Simulation summary

According to r2SCANh, Li5 O5 Ta1 (No. 82) has a heat of formation of -2.49 eV/atom.
At the r2SCAN+rVV10 level, Bi₂Se₃ (dibismuth triselenide) (No. 60) (spin polarization neglected) shows an average volume per atom of 29.8 Å3/atom. In experiments on Bi2Se3 (R-3m), the volume is 28.38 Å³/atom (diffraction).
At the r2SCAN+U level, Ba2 Cr1 Fe1 O8 (No. 82) shows a calculated energy gap of 1.76 eV.
At the PBE level, Al2 Be3 C3 (No. 186) shows an average volume per atom of 8.9 Å3/atom.
According to r2SCAN, I1 O6 Rb5 (No. 8) has an average volume per atom of 19.6 Å3/atom.
At the r2SCAN+rVV10 level, SrNi6C2 (Fd-3m) shows a calculated energy gap of 0.00 eV.
According to HSE06, NaBa2LaSi2O8 (P-3m1) has a net spin moment of 0.00 μ_B/atom.
At the r2SCAN level, Cs2NaSbF6 (Fm-3m) shows an average volume per atom of 18.7 Å3/atom.
At the PBE level, Ce2Rh3Si5 (Ibam) shows a net spin moment of 0.00 μ_B/atom.
According to r2SCAN+D4, HgBrCl (Cmc21) (anion: Cl) has a hydrolysis energy (forming HCl) of 0.80 eV per H₂O.
According to r2SCAN+rVV10, KZn4Sb3 (P4/mmm) has a heat of formation of -0.19 eV/atom.
At the r2SCAN level, As2 Cs2 Ni1 (No. 63) (temperature: 600, doping: 20) shows an n-type conductivity mass at 600 K and a doping level of 10²⁰ cm⁻³ of 1.05 m_e, a complexity factor (n-type, 10²⁰ carriers/cm³, 600 K) of 3.2, an n-type PF_max (600 K, τ = 10 fs) of 37.5 μW/(cm K²), a (S²σ)_max for electron doping along the highest-PF axis (CRTA, τ = 10 fs, T = 600 K) of 72.6 μW/(cm K²), an n-type PF_best/PF_worst at 600 K and the optimal doping for the best axis of 8.3 and a p-type conductivity mass at 600 K and a doping level of 10²⁰ cm⁻³ of 4.86 m_e.